First-principles data

compound & symmetry & case & method & result & experiment \\
\hline
monoclinic C$_{10}$F$_4$N$_4$S$_4$ & P2$_1$/c & fixed C$_{10}$H$_4$N$_4$S$_4$ cell & HSE06+D3(BJ) & calculated smallest direct gap 2.116 eV & - \\
Ba4BiI5 & Immm & +3.38% shear strain between [010] and [001] & GW (G₀W₀@r2SCAN) & calculated smallest direct gap 2.466 eV & - \\
triclinic C$_{20}$H$_8$F$_2$Mn$_2$O$_8$S$_2$ & P$\bar{1}$ & - & DFT-HSE06 & calculated smallest direct gap 3.254 eV & - \\
PbPtO4 & I41md & using the SnPtO4 cell parameters & DFT-r2SCAN & calculated smallest direct gap 1.027 eV & - \\
orthorhombic yttrium lutetium niobium oxide YLu$_2$NbO$_7$ & Cmcm & - & r2SCANh & calculated smallest direct gap 4.089 eV & - \\
MgAl2GeO6 & P-3m1 & -2.4% biaxial strain in the (0001) plane, other dimensions held & DFT (LDA) & calculated smallest direct gap 0.630 eV & - \\
rhombohedral iridium trifluoride & R$\bar{3}$c & - & DFT-PBEsol & calculated smallest direct gap 1.216 eV & - \\
orthorhombic magnesium silver fluoride Mg$_2$AgF$_5$ & Cmcm & - & r2SCAN-L & calculated smallest direct gap 2.548 eV & - \\
calcite-type FeBO3 & R-3c & -1% uniaxial strain along [0001] & r2SCAN+rVV10 & calculated smallest direct gap 1.690 eV & - \\
monoclinic RbLiH$_2$Br$_2$Cl$_2$ & C2 & under uniaxial strain of -2.4% in the [010] direction & HSEsol & calculated smallest direct gap 5.546 eV & - \\
hexagonal BaAlBO$_3$F$_2$ & P6$_3$/m & at 4 GPa & DFT-HSE06 & calculated smallest direct gap 8.868 eV & BaAlBO3F2 (P-62c) at ambient pressure: optical gap = 7.52 eV (UV absorption edge) \\
rhombohedral potassium sodium yttrium chloride K$_2$NaYCl$_6$ & R$\bar{3}$ & (0001) in-plane biaxial strain of +3% & DFT-HSE06 & calculated smallest direct gap 6.490 eV; median energy of the optical transitions 11.06 eV; energy relative to the unstrained cell 5.184 meV/atom; mean in-plane stress, positive in tension 0.992 GPa & - \\